DFT results

| Compound | Symmetry | Method | Result | lab value |
|---|---|---|---|---|
| Sr2Bi2O5 | P2_1/m | r2SCAN shifted to the HSE06 gap | n(589 nm) for E ⊥ bc 2.09; refractive index along the b axis at 589 nm 2.15; n (E ∥ c, λ = 589 nm) 2.22 | - |
| CoPO4 | C2221 | r2SCAN+U | maximum sphere-projected spin moment 2.90 μB; splitting between spin-up and spin-down bands averaged over the top 1 eV of filled states 0.039 eV; average spin splitting in the lowest 1 eV of unoccupied states 0.006 eV; energy of the most stable non-altermagnetic spin configuration with respect to the most stable altermagnetic one 6.8 meV per magnetic atom | CoPO4 (Pnma): ordered moment 3.1 μB (for Co, neutron powder diffraction) |